Calculated properties

Ba2ZrTiO6 (Pmm2) / hybrid DFT (HSE06) / calculated VBM–CBM gap: 3.85 eV [experiment: Ba2ZrTiO6 (alloy, Pm-3m): band gap = 3.3 eV (diffuse reflectance)]
In3SbS2Se4 (Cm) / hybrid DFT (HSE06) / calculated VBM–CBM gap: 0.95 eV
Ge2C3 (R-3m), external pressure of 4.5 GPa / GFN1-xTB (tight binding) / calculated VBM–CBM gap: 0.00 eV
CrMoN2 (P-3m1), -3% biaxial strain in (10-10), no Poisson relaxation / DFT (PBE) (remark: doubtful) / calculated VBM–CBM gap: 0.00 eV
ordered Sn0.5Ge0.5 (P63mc) / LAK / calculated VBM–CBM gap: 0.28 eV
Ta2NbN3 (P-6), under biaxial strain of -1.2% in the (0001) plane / DFT (PBE) / calculated VBM–CBM gap: 0.00 eV
PbSnO2 (P4/nmm) / HSE06@PBE / calculated VBM–CBM gap: 1.16 eV
HgSiS3, two-dimensional crystal / DFT (PBE) / calculated VBM–CBM gap: 0.00 eV
ZrSnSi2O8 (Immm), under biaxial strain of -3% in the (001) plane / DFT (PBEsol) / calculated VBM–CBM gap: 3.07 eV
Sr2HfZrO6 (I4/m), under biaxial strain of -1.5% in the (001) plane / HSE06@PBE / calculated VBM–CBM gap: 5.74 eV
PbGeSTe (Pmmn), lattice parameters set to PbSnSTe values / DFT (r2SCAN) / calculated VBM–CBM gap: 0.68 eV
α-B6O / r2SCAN+rVV10 / calculated VBM–CBM gap: 2.09 eV